First-principles data

[PET-OMAD-S+D3(BJ) (machine-learned potential)] C6H4ClN3 (P-1), at p = 1.5 GPa: mean atomic volume = 9.3 Å³/atom [experimental value: C6H4ClN3 (P-1) at ambient pressure: volume = 10.63 Å³/atom (100 K, diffraction)]
[DFT (PBEsol)] CuS2O7 (P-1), constrained to the CdS2O7 lattice (remark: doubtful: the gap is so narrow that the bands may be inverted): direction-averaged hole mass mh (harmonic mean) = 2.995 m₀
[SevenNet-l3i5 (machine-learned potential)] Ba2PbGeO6 (P4/mmm): mean atomic volume = 14.7 Å³/atom
[rev-vdW-DF2] Sb3Ga3N5As (P3m1), +1% biaxial strain in the (0001) plane: mean atomic volume = 17.8 Å³/atom
[DFT (r2SCAN)] magnesium gallium selenide (MgGa2Se4) (R3m): mean atomic volume = 22.8 Å³/atom
[PBEsol+DMFT] LuVNO (P4/mmm): largest local d moment surviving at long times in the paramagnet = 2.821 Bohr magnetons, maximum equal-time d-shell moment = 2.928 Bohr magnetons
[EAM (force field)] AuCu7 intermetallic (Fm-3m): Hill-averaged shear modulus GH = 26.66 GPa, E_VRH = 73.98 GPa, elastic tensor component C11 = 122.7 GPa, elastic tensor component C12 = 103.5 GPa, elastic tensor component C44 = 51.22 GPa, ν_VRH = 0.388
[hybrid DFT (HSE06)] AlGa4NP4 (P1), (001) in-plane biaxial strain of -2.4%: calculated electronic band gap = 2.11 eV